Simulation summary

RhCuAl4 in I422, Zn substituting for Al, 1 in 16 by PBEsol (remark: doubtful: it includes the strain energy of another functional's geometry) => substitution energy 0.5 eV
scandium titanium aluminum oxide ScTiAl₂O₆ in R3 by optB86b-vdW => net magnetic moment 0.1 μB per atom
yttrium tantalum niobium oxide Y₂TaNbO₈ in C2, neutral Nb-on-Y antisite (site 2 of 2), supercell of 24 atoms by RPBE => computed widest gap near the Fermi level 2.757 eV, computed gap between filled and empty levels 0.073 eV
anti-CdCl2-type diyttrium carbide by PBE => formation energy -0.4 eV per atom
Mg₃Zn₃S₅Se in P3m1, neutral Zn vacancy (site 2 of 3), 48-atom supercell, elemental reference states by LDA (remark: doubtful: it includes the strain energy of another functional's geometry) => formation energy 4.3 eV
molybdenum monocarbide in P6₃/mmc, (10-10) facet, 7.5 Å thin film by PW91 => work function 4.6 eV [observed: MoC (phase not stated): work function 3.8 eV]
1T-HfS2 in P-3m1, sheet, 2 layers by PBE+D3(BJ) => cleavage energy 0.4 J/m²
HfIr3, (111) film, about 9 Å thick, with V for the outermost Hf by LDA => computed band gap 0.0 eV
gallium aluminum arsenide Ga₂AlAs₃ in Imm2, (010) facet, 12.2 Å thin film by BLYP+D3(BJ) => computed band gap 1.2 eV
fcc palladium by PBEsol => density of states within about 0.2 eV of the Fermi level 2.141 states/eV per atom, mean Fermi velocity 2.955 10⁵ m/s
SrAlGeH in P3m1 by r2SCAN => lattice constant a 4.240 Å, lattice constant c 4.990 Å [observed: a = 4.242 Å (295 K, powder X-ray diffraction)]
cubic potassium hexabromoplatinate, (111) facet, 17.3 Å thin film by r2SCAN => surface energy 0.1 J/m²
ScAlN2 in P-6m2 by PET-MAD-S 1.6 (machine-learned potential) => volume 12 Å³ per atom
chalcopyrite ZGP by HSE03 => computed band gap 1.8 eV [observed: band gap 2.0 eV (single crystal, absorption edge and electroreflectance)]
B2 TiRu in Pm-3m, (110) surface, 8.7 Å film by r2SCAN (remark: doubtful: it includes the strain energy of another functional's geometry) => surface energy 2.8 J/m²
TaNbWCo₉ intermetallic in R3m by PET-OMat-S (machine-learned potential) => elastic constant C44 105.8 GPa, highest zone-centre vibration of the computed cell 284.5 cm⁻¹, energy of mixing from Ta2WCo9 and Nb2WCo9 in the R3m structure 0.183 meV/atom, Poisson's ratio (Hill average) 0.278, longitudinal speed of sound in a polycrystal 5.788 km/s, transverse speed of sound in a polycrystal 3.212 km/s